formula; space group; case; theory; remark; result; experimental value
Al₃As₂Sb; I4̄m2, #119; -; PBEsol; -; formation energy -0.30 eV per atom; -
lithium fluoride; I4/mmm, #139; -; rev-vdW-DF2; -; volume 10.4 Å³/atom; LiF (Fm-3m): volume = 8.17 Å³/atom (diffraction)
Sn2S3Se; Pm; -; vdW-DF2; -; volume 26.7 Å³/atom; -
Pb2SnO4; P42/mbc; +2.4% biaxial strain in the (100) plane; PBEsol0; -; calculated energy band gap 3.74 eV; -
Hf2SnSiO8; I-4m2; +3% biaxial strain in the (001) plane; SevenNet-l3i5 (machine-learned potential); -; volume 12.7 Å³/atom; -
AuPdCoFe₃; Amm2, #38; -; PBEsol; -; "density ρ 11.48 g/cm^3; mean nearest-neighbour distance 2.532 angstrom; a-axis length 3.685 angstrom; b 3.772 angstrom; lattice constant c 11.03 angstrom; ⟨d⟩ from the Au site to its 12 NNs 2.650 angstrom"; -
TiZrPbSrO₆; Pmm2, #25; -3% uniaxial strain along [001]; SCAN; doubtful; conduction-band effective mass 0.84 mₑ; -
Ni₃Co₃Mn₂; P4̄m2, #115; +2% uniaxial strain along [001]; PBE; -; "electronic DOS in a window of about ±0.2 eV centered on the Fermi energy 1.423 states/eV per atom; spin polarization around the Fermi energy 5.92 %; largest atomic spin magnetic moment 2.940 μB; energy difference ΔE with respect to the unstrained lattice 1.879 meV atom⁻¹; uniaxial stress σ (positive in tension) 2.454 GPa"; -
HfHg₂Se₄; I4̄, #82; -; mBJ; -; conduction-band effective mass 0.47 mₑ; -
AlGa₄PAs₄; I4̄m2, #119; -; SevenNet-l3i5 (machine-learned potential); -; volume 23.1 Å³/atom; -
YLa₃O₆; Cm, #8; -; MACE-MPA-0 (machine-learned potential); -; formation energy -3.60 eV per atom; -
ordered AlSe₀.₅S₀.₅; P6̄m2, #187; P-6m2 order with 0% unlike pairs; PBE+D3; doubtful: it includes the strain energy of another functional's geometry; formation energy -0.82 eV per atom; -
Co₆MgP₄; P6̄m2, #187; +1% uniaxial strain along [0001]; LDA; -; electronic DOS in a window of about ±0.4 eV centered on the Fermi energy 0.586 states/eV per atom; -
La2RuAlO6; P4/mmm; -; PBEsol; -; formation energy -2.76 eV per atom; -
MoNbN; P3m1, #156; -; SevenNet-l3i5 (machine-learned potential); -; "elastic constant C44 60.45 GPa; VRH Poisson's ratio 0.379; longitudinal wave velocity of the polycrystalline aggregate 5.850 km/s; speed of sound (shear waves, polycrystal) 2.584 km/s; Debye temperature (elastic) 368.8 K"; -
Tl2Co2O3; P43212; -; PBE+U; -; "a-axis length 6.424 angstrom; lattice constant c 10.83 angstrom"; -
ordered Si₀.₅Ge₀.₅; Cm, #8; +3% uniaxial strain along [100], other dimensions held; PBEsol; -; "energy difference ΔE with respect to the unstrained lattice 9.177 meV atom⁻¹; uniaxial stress σ (positive in tension) 4.393 GPa"; -
AgTi₃; Pm3̄n, #223; -; LAK; doubtful: the average over energy may be far from the value at the Fermi level itself, and can even change the other way; electronic DOS in a window of about ±0.2 eV centered on the Fermi energy 1.176 states/eV per atom; -
Si2N2O; Cmc21; -; LDA; doubtful: it includes the strain energy of another functional's geometry; formation energy -1.95 eV per atom; formation enthalpy = -888 kJ/mol (powder, 298.15 K, Knudsen-cell mass spectrometry)
ordered AlP₀.₇₅As₀.₂₅; R3m, #160; -1% uniaxial strain along [1-100]; PBE; -; calculated smallest direct gap 2.226 eV; -
rock-salt sodium fluoride; Fm3̄m, #225; +1% uniaxial strain along [110]; LDA; -; "energy difference ΔE with respect to the unstrained lattice 0.295 meV atom⁻¹; uniaxial stress σ (positive in tension) 0.830 GPa"; -
SnSb2Te4; -; sheet, +2.4% biaxial strain in its plane; HSE06; -; electron affinity χ 4.64 eV; -
In4Al4N5P3; Pm; -; PET-OMat-S (machine-learned potential); -; formation energy -0.39 eV per atom; -
TiWCu3Ni3; Pmm2; -; PBE; -; electronic DOS in a window of about ±0.2 eV centered on the Fermi energy 0.861 states/eV per atom; -